[GGA-PBEsol] ordered Ga0.75Al0.25As (Cm), +0.5% biaxial strain parallel to (001): lowest optical phonon at the zone centre (negative if imaginary) = 60.63 cm⁻¹
[r²SCAN] WN (P63/mmc), -3% biaxial strain parallel to (0001): density of states within about 0.2 eV of the Fermi level = 0.304 states/eV per atom, energy relative to the unstrained cell = 52.21 meV/atom, mean in-plane stress, positive in tension = -29.08 GPa
[GGA-PBE] WTeO6, two-dimensional structure (remark: doubtful): work function = 9.01 eV
[rSCAN] ordered K0.5Rb0.5CuF3 (Fm-3m) (remark: doubtful: it includes the strain energy of another functional's geometry): formation energy = -2.33 eV per atom
[GGA-PBE] Pb6SSe2Te3 (C2/m): density = 7.852 g/cm³, mean distance to the nearest neighbour = 3.110 Å, lattice constant a = 7.775 Å, lattice constant b = 13.47 Å, lattice constant c = 7.780 Å, β of the conventional cell = 109.5 °
[GGA-PBE] RuCoNi2Si8 (P2/m): formation energy = -0.38 eV per atom
[GGA-PBE] LiBr (Fm-3m), keeping the LiCl lattice: static dielectric constant = 8.2; vs measured: unstrained LiBr (NaCl type, Fm-3m): static permittivity = 13.2 (infrared reflectivity oscillator fit)
[HSE] ordered SnS0.25Se1.75, two-dimensional structure: theoretical smallest direct gap = 1.538 eV
[AM05] Cs2Ge2Br3I3 (Pmmm), at 1.5 GPa: theoretical smallest direct gap = 0.254 eV
[GGA-PBEsol] ordered InP0.25As0.5Sb0.25 (P3m1), P3m1 ordering, 10% unlike pairs: energy relative to the P3m1 order with 20% unlike pairs = -0.228 meV/atom
[r²SCAN] MnSe (P63/mmc) (remark: not the ground state; doubtful: it relaxed to a cell whose proportions differ from the given one's by over 8%): largest spin moment on one atom = 4.498 μB
[MACE-MPA-0 (machine-learned potential)] Sc2InAl2N5 (R-3m): bulk modulus = 210 GPa
[r²SCAN] La2ScAlO6 (R-3) (remark: doubtful): electron effective mass = 2.46 electron masses
[PET-OMat-S+D3(BJ) (machine-learned potential)] NaTaN2 (R-3m): volume = 11.8 Å³ per atom
[GGA-PBE] rocksalt BaS (Fm-3m), keeping the BaSe lattice: theoretical band gap = 2.32 eV; vs measured: unstrained BaS (Fm-3m): band gap = 3.88 eV
[GGA-PBEsol] RbKMg2F6 (Fm-3m) (remark: doubtful): hole mass (harmonic mean over directions) = 2.461 m_e